Computed values

Crystal  Symmetry  System  Functional  Remark  Result  measured
orthorhombic Ag3SeF2  Immm  v_{Se}^0, vs. pure elements, 30 atoms/cell  SOGGA11  doubtful: it includes the strain energy of another functional's geometry  formation energy 0.04 eV  -
L12 Ni3Si  -  Sb_{Si}, 1 out of 8  HSE06 hybrid DFT  -  substitution energy 1.14 eV  -
rhombohedral ZnGaInO4  R3m  N_{i}^0, 28-site supercell  r2SCAN meta-GGA  -  largest shift of a host atom 0.698 Å  -
In4Si  P-1  -  HISS  -  density of states within about 0.4 eV of the Fermi level 0.351 states/eV per atom  -
FeRh3Al2  P4/mmm  -  HSE06 hybrid DFT  -  magnetic moment 0.77 μB/atom  -
orthorhombic Al3Zn3Ta2  Pmmm  Ag_{Zn} (next to 4 Al, 4 Ta and 4 Zn), 1 out of 12  rev-vdW-DF2  doubtful: it includes the strain energy of another functional's geometry  substitution energy 0.17 eV  -
L12 Al3Ti  Pm-3m  (1 1 1) slab, 6.8-Å-thick slab  HSE06 hybrid DFT  -  theoretical band gap 0.00 eV  bulk Al3Ti (phase not stated): band gap = 0 eV (metallic, no gap)
hexagonal NiLaGe  P63/mmc  -  PET-OMat-S (machine-learned potential)  without LO-TO splitting  highest zone-center phonon 230 cm-1  -
trigonal Nb2CN  P3m1  (11-20) slab, 6.2-Å-thick slab  r2SCAN meta-GGA  -  surface energy 2.65 J/m2  -
YTiAu6  Pmm2  neutral Au vacancy (site 2 of 4), 32-atom cell, from the pure elements  r2SCAN meta-GGA  -  formation energy 1.25 eV  -
cubic CoMoTiHf  F-43m  -  GGA-PBEsol  -  bulk modulus 180 GPa  -
monoclinic HgAgPS4  Pc  -  SCAN0  -  theoretical widest gap near the Fermi level 3.396 eV; theoretical gap between filled and empty levels 3.396 eV  band gap = 2.63 eV (optical band gap)